Within GGA-PBE, TiNbSiGe (Cm) is found to have a unit cell dimension a of 8.897 Å, a b lattice parameter of 3.619 Å, a lattice parameter c of 4.658 Å, a density of 6.276 g/cm^3, an average nearest-neighbour interatomic distance of 2.584 Å and a β angle of the conventional unit cell of 121.6 deg.
Experimentally, SiO2 (P42/mnm) has a = 4.18, c = 2.66 Å (stishovite, 298 K) and a density of 4.29 g/cm³ (stishovite, from X-ray cell). stishovite (silica) (P4_2/mnm) was studied in LDA, where its unit cell dimension a equals 4.163 Å, its lattice parameter c equals 2.673 Å, its density equals 4.308 g/cm^3, its average nearest-neighbour interatomic distance equals 1.760 Å and its avg. distance from Si to its 6 NNs equals 1.773 Å.
Si substituting for As (next to 1 Al and 3 Ga) in CuPt-ordered GaAlAs2 (R3m) (1 in 14) was studied in GGA-PBE, where its unit cell dimension a equals 4.056 Å, its lattice parameter c equals 20.02 Å, its ⟨dNN⟩ (dopant site, 4-fold coordination) equals 2.436 Å and its volumetric strain based on volume per atom equals -0.066 %.
InGaSb2 (R3m) was studied in r²SCAN, where its unit cell dimension a equals 4.486 Å and its lattice parameter c equals 44.10 Å.
Within GGA-PBEsol, a substitutional Sr impurity at the Ba site (SrBa) in BaMn2Sb2 (I4/mmm) (1 in 5) is found to have a unit cell dimension a of 4.288 Å, a lattice parameter c of 13.62 Å, a ⟨dNN⟩ (dopant site, 8-fold coordination) of 3.531 Å and a volumetric strain based on volume per atom of -0.923 %.
Within GGA-PBEsol, GeSiC2 (R3m) is found to have a unit cell dimension a of 3.155 Å, a lattice parameter c of 15.46 Å, a density of 4.662 g/cm^3, an average nearest-neighbour interatomic distance of 1.905 Å and an avg. distance from Ge to its 4 NNs of 1.958 Å.
As measured, AuSn4 (Ccce) has a = 6.547, b = 11.757, c = 6.496 Å (X-ray diffraction, on the paper's own axes). As measured, AuSn4 (η, PtSn4 type, Aea2) has a density of 9.2 g/cm³. Within GGA-PBEsol, η-AuSn4 (Ccce) is found to have a unit cell dimension a of 6.549 Å, a b lattice parameter of 11.73 Å, a lattice parameter c of 6.441 Å, a density of 9.020 g/cm^3, an average nearest-neighbour interatomic distance of 2.855 Å and a shortest interatomic distance of 2.855 Å.
A substitutional C impurity at the N site (CN) (next to 4 Ga) in InGaN2 (P3m1) (under +2.4% of biaxial strain in the (0001) plane (on the ordered crystal's own axes), 6.25% C) was studied in GGA-PBEsol, where its unit cell dimension a equals 3.435 Å, its lattice parameter c equals 10.89 Å, its ⟨dNN⟩ (dopant site, 4-fold coordination) equals 2.024 Å and its volumetric strain based on volume per atom equals 0.429 %.